We ran HSE06 on rhombohedral MnSnO6H6 in R-3 and found that its computed direct band gap is 3.33 eV. When orthorhombic TiPb2O5 in Ima2 is calculated with r2SCAN+rVV10, the computed direct band gap is 2.01 eV. We ran r2SCAN+U on orthorhombic MoMgNa2O4 in Pmn21 and found that its computed direct band gap is 2.39 eV. When β-Lu2Si2O7 is calculated with HSE06, the computed direct band gap is 6.49 eV. Experiment gives Lu2Si2O7 (C2/m) an optical gap of 7.15 eV (10 K, exciton peak in synchrotron VUV luminescence excitation). When orthorhombic VMg3O4 in Cmmm is calculated with HSE06, the computed direct band gap is 3.45 eV. When monoclinic Al2KSbO6 in C2/m is calculated with r2SCAN, the computed direct band gap is 5.13 eV. When orthorhombic SrO2 in Cmmm is calculated with HSE06, the computed direct band gap is 5.10 eV and the computed band-gap energy (incl. SOC) is 4.75 eV. We ran HSE06 on tetragonal Mn2SrP2 in I4/mmm and found that its computed direct band gap is 1.29 eV. We ran r2SCAN on triclinic MgAg2O2 in P-1 and found that its computed direct band gap is 0.17 eV. We ran HSE06 on SrZnBeN2 in Fmmm and found that its computed direct band gap is 2.73 eV. We ran r2SCAN on monoclinic Hf3CrN5 in Cm and found that its computed direct band gap is 1.48 eV. We ran r2SCAN+rVV10 on tetragonal Zn2MnP2 in P-4m2 and found that its computed direct band gap is 1.21 eV. When Mg11Ni2Mn7Ge10O40 in R-3m is calculated with r2SCANh, the computed direct band gap is 2.18 eV, the mass per unit volume is 4.91 g cm⁻³ and the energy relative to competing phases is 10 meV atom⁻¹. We ran B3LYP on PtWO4 in Cmmm and found that its computed direct band gap is 1.20 eV, its mass per unit volume is 4.92 g cm⁻³ and its energy relative to competing phases is 197 meV atom⁻¹. We ran r2SCAN on monoclinic MgSmBa2N3 in C2/m (remark: 4f levels left out) and found that its computed direct band gap is 1.28 eV. We ran r2SCANh on AuI in P42/ncm and found that its computed direct band gap is 2.97 eV, its computed band-gap energy (incl. SOC) is 2.55 eV, its mass per unit volume is 7.65 g cm⁻³ and its energy relative to competing phases is -65 meV atom⁻¹. In experiments on it, the density is 8.25 g/cm³ (293 K, pycnometry).